Calculated properties

Within r2SCAN, a (041)-oriented surface of Sc₃Ni₂Si₃ (scandium nickel silicide) (space group Cmcm, no. 63) (spin-restricted) is found to have a surface energy of 1.6 J m-2.
As2 S1 Te2 (space group P2₁/c, no. 14) was studied in r²SCAN+rVV10, where its bulk modulus B equals 21 GPa.
Within r2SCAN, a (011̄2)-oriented surface of As1 Cd1 In1 Te1 (space group R3m, no. 160) is found to have a surface energy of 0.5 J m-2.
Within PBEsol, TaNiGe (tantalum nickel germanide) (space group Pnma, no. 62) is found to have a bulk modulus B of 221 GPa.
strontium hexafluorosilicate (SrSiF₆) (space group R3̄, no. 148) was studied in an estimate of Ce³⁺'s light (r²SCAN+U ΔSCF and a learned potential's force constants, scaled to measurement), where its est. Ce(III) 5d-to-4f transition energy in emission equals 4.45 eV.
Within r²SCAN (on a learned potential's structures, which DFT didn't relax again where its forces were small, with any size correction from that potential's own relaxations), RaSrTa₄N₈ (radium strontium tantalum nitride) (space group P3̄1m, no. 162) is found to have an interstitial Cu migration barrier along the lowest-energy path of 0.776 eV.
Within r2SCAN, magnesium ferrite (MgFe₂O₄) (space group Fd3̄m, no. 227) is found to have a modulus of rigidity of 69 GPa and an E-modulus of 183 GPa. In the lab, MgFe2O4 (alloy, Fd-3m) shows a shear modulus of 80.1 GPa (ultrasonics at 300 MPa).
Within r²SCAN+rVV10, a (201)-oriented surface of Ge2 Li1 Te3 (space group Pnma, no. 62) (remark: perhaps lowered by a distortion) is found to have a surface energy of 0.3 J m-2.
Ge1 Na1 O5 Sb1 (space group C2/c, no. 15) was studied in HSE06 (on a learned potential's structures, which DFT didn't relax again where its forces were small, with any size correction from that potential's own relaxations, and in HSE06's lattice), where its HSE06 migration barrier of interstitial Cu along the lowest-energy path equals 0.479 eV.
Within HSE06, Al2 Ca1 S2 Se2 (space group Cccm, no. 66) is found to have a computed E_g (direct) of 4.48 eV and a computed band gap with SOC of 4.29 eV.
Within r²SCAN, against HSE06's band edges, the Be interstitial in SrMg₂O₃ (strontium magnesium oxide) (space group Immm, no. 71) is found to have a donor ionization energy of 0.27 eV and a distance of the deepest charge transition level from the closer band edge of 0.61 eV.
SrSnS₃ (strontium tin sulfide) (space group Pnma, no. 62) was studied in derived from a search for surface states (r²SCAN+rVV10) (remark: may differ on a face or cut of like energy), where its semilocal E_g(surface)/E_g(bulk) equals 69 %.
Within r2SCAN, the (001) surface of MgPt5P (space group P4/mmm) is found to have a work function Φ of 5.4 eV.
Within r2SCAN, Bi5Se5S2 (space group C2/m) is found to have a mean atomic volume of 29 A^3/atom.
A (110)-oriented surface of ordered In₀.₈₇₅Al₀.₁₂₅As (space group F4̄3m, no. 216) was studied in r²SCAN+rVV10, where its EA (semi-local DFT) equals 4.75 eV and its ionization potential (semilocal DFT) equals 5.15 eV.
Al1 Sb1 Te1 Zn1 (space group Pmn2₁, no. 31) was studied in r2SCAN, where its electronic contribution to the dielectric constant from r2SCAN equals 9.02.